DFT results

- double perovskite lanthanum nickel manganese oxide (#14): r2SCAN+U net moment 0.50 μB per atom [experimental value: saturation moment per atom = 0.45 μB (cation-ordered double perovskite, powder, 5 K, magnetometry)]
- Zr2CCl2 (#164): r2SCAN+rVV10 share of sunlight that a flat surface absorbs 51 %, plasmonic quality −ε1/ε2 at 1550 nm 0.45, reflectance at 1550 nm 60 %, contrast of the reflectance between polarisations at 1550 nm 53 points
- Ar3Hg (#194): r2SCAN+D3, averaged at 300 K mean hole mass 0.96 mₑ
- Li7MgB7 (P-6m2): phonons alone in r2SCAN, at 300 K mean free path of electrons at 300 K in r2SCAN 17.8 nm